crystal & symmetry & case & method & remark & result & measured \\
\hline
orthorhombic CuGaCl$_4$ & Cmmm & 2 GPa & MS2 & doubtful & directional harmonic mean hole mass ⟨1/m$_h$*⟩⁻¹ 2.195 m_e & - \\
orthorhombic ordered Ge$_{0.25}$Sn$_{0.75}$O$_2$ & Cmmm & - & DFT (PBE) & - & heat of formation -1.6 eV per atom & - \\
monoclinic TiMoS$_3$ & P2$_1$/m & - & MACE-MPA-0 (machine-learned potential) & - & V/N 17 Å³ per atom & - \\
trigonal ZrHf$_2$SSe$_5$ & P3m1 & [0001] axis strained uniaxially by +1% & DFT-LDA & - & calculated band-gap energy 0.3 eV & - \\
cubic PtMg$_2$ & Fm$\bar{3}$m & constrained to the PtIn$_2$ lattice & revPBE & - & average DOS within approximately ±0.2 eV of the Fermi level 0.317 states/eV per atom; mean carrier speed at the Fermi energy 9.364 10⁵ m/s & - \\
Fe3PtNi3 & R3m & +1.2% biaxial strain in the (0001) plane & DFT (PBE) & - & perpendicular strain ε$_⊥$ along the (0001) normal -0.935 % & - \\
NiAs-type TiSb & - & [0001] axis strained uniaxially by +3% & DFT (PBEsol) & - & mean transverse normal strain -1.349 % & - \\
InS & - & sheet, +2.4% uniaxial strain along a shortest lattice vector, other dimensions held & AM05 & - & electron affinity (EA) 4.5 eV & - \\
orthorhombic FeCo$_2$Pt & Pmm2 & [010] axis strained uniaxially by +1.6% & DFT-LDA & - & average DOS within approximately ±0.2 eV of the Fermi level 0.997 states/eV per atom; near-E$_F$ spin polarization -47.19 %; largest local spin magnetic moment μ$_{spin}$ 2.625 μ_B & - \\
NbW3Se8 & P-6m2 & - & LAK & - & average DOS within approximately ±0.4 eV of the Fermi level 0.224 states/eV per atom & - \\
TaRuS4 & P21/c & - & DFT (PBEsol) & - & heat of formation -0.8 eV per atom & - \\
tetragonal ordered Sn$_{0.3}$Si$_{0.7}$ & I$\bar{4}$m2 & [001] axis strained uniaxially by -0.75% & GFN1-xTB (tight binding) & - & strain energy 0.244 meV atom⁻¹; uniaxial stress (tension positive) -0.465 GPa & - \\
rhombohedral BeZnS$_2$ & R$\bar{3}$m & - & DFT (PBE) & doubtful: the gap is so narrow that the bands may be inverted & directional harmonic mean hole mass ⟨1/m$_h$*⟩⁻¹ 0.469 m_e & - \\
Ga2Al3P2As3 & Cm & +3.6% biaxial strain in the (001) plane, other dimensions held & DFT (PBE) & - & calculated lowest direct bandgap 0.970 eV & - \\
orthorhombic ordered W$_{0.5}$Mo$_{0.5}$ & Cmmm & +2% biaxial strain parallel to (010), zero out-of-plane strain & DFT (PBE) & - & calculated band-gap energy 0.0 eV & - \\
orthorhombic KNbO$_3$ & Amm2 & sheared by +0.75% between the [100] and [010] axes & DFT (PBEsol) & without LO-TO splitting & top zone-centre optical mode 575 cm-1 & unstrained KNbO3 (orthorhombic perovskite, Amm2): highest zone-centre phonon 601 cm⁻¹ (ceramic, Raman) \\
trigonal ordered Hg$_{0.5}$Zn$_{0.5}$S & P3m1 & (0001)-plane biaxial strain: -3.6% & DFT (PBEsol) & - & strain energy 20.06 meV atom⁻¹; average in-plane stress (tensile positive) -4.028 GPa & - \\
RuIn3 & P42/mnm & - & DFT (PBEsol) & - & heat of formation -0.2 eV per atom & - \\
alpha-Mg & - & (11$\bar{2}$0)-plane biaxial strain: -0.8% & PET-OMAD-S (machine-learned potential) & - & strain energy 0.623 meV atom⁻¹; average in-plane stress (tensile positive) -0.554 GPa & - \\
TiReS$_4$ & - & two-dimensional (2D) nanosheet & DFT (PBE) & - & average DOS within approximately ±0.2 eV of the Fermi level 0.300 states/eV per atom & - \\
rock-salt AgCl & Fm$\bar{3}$m & (110)-plane biaxial strain: +1.5% & TASK & - & calculated band-gap energy 2.4 eV & unstrained AgCl (rock-salt, Fm-3m): band gap 3.2 eV (300 K, indirect) \\
rhombohedral Mg$_2$HfSiO$_6$ & R3 & [0001] axis strained uniaxially by +2.4% & PET-OMat-S (machine-learned potential) & - & strain energy 4.357 meV atom⁻¹; uniaxial stress (tension positive) 5.434 GPa & - \\
tetragonal VNbO$_4$ & P$\bar{4}$2$_1$m & (110)-plane biaxial strain: -2.4% & DFT (PBEsol) & - & perpendicular strain ε$_⊥$ along the (110) normal 0.978 % & - \\
orthorhombic Sn$_2$CdO$_3$ & Cmme & constrained to the Sn$_2$ZnO$_3$ lattice & DFT-LDA & - & average DOS within approximately ±0.4 eV of the Fermi level 0.183 states/eV per atom & - \\
trigonal SnPtS$_2$Se$_2$ & P3m1 & [1$\bar{1}$00] axis strained uniaxially by -1.2% & r2SCAN+D3(BJ) & - & strain energy 1.352 meV atom⁻¹; uniaxial stress (tension positive) -1.564 GPa & - \\
monoclinic NbPtSe$_4$ & P2/m & - & PBE+D3(BJ) & - & heat of formation -0.4 eV per atom & - \\
HfZrS4 & Pc & on the lattice of HfTiS4 & DFT (PBEsol) & - & electron effective mass m* 0.54 m_e & - \\
W3MoTe8 & Pm & at 4 GPa & PBE+D3(BJ) & - & average DOS within approximately ±0.4 eV of the Fermi level 0.312 states/eV per atom & - \\
MoSe$_2$ & - & two-dimensional (2D) nanosheet & MS2 & - & lowest zone-centre optic mode frequency (negative when imaginary) 169.9 cm-1 & - \\
monoclinic Hf$_3$Si$_3$N$_8$ & C2 & - & r2SCAN meta-GGA & - & shortest center-to-vertex distance in the N coordination polyhedron 1.694 Å; maximum first-shell N–neighbour separation r$_{max}$ 1.856 Å & - \\
hexagonal diamond Sn & P6$_3$/mmc & -3% biaxial strain parallel to (11$\bar{2}$0), zero out-of-plane strain & GFN1-xTB (tight binding) & - & strain energy 26.76 meV atom⁻¹; average in-plane stress (tensile positive) -4.335 GPa & - \\
tetragonal MnRuCo$_2$Pt$_2$Ni$_2$ & P4/mmm & - & r2SCAN meta-GGA & - & average DOS within approximately ±0.4 eV of the Fermi level 0.753 states/eV per atom; near-E$_F$ spin polarization -18.77 %; largest local spin magnetic moment μ$_{spin}$ 3.685 μ_B & - \\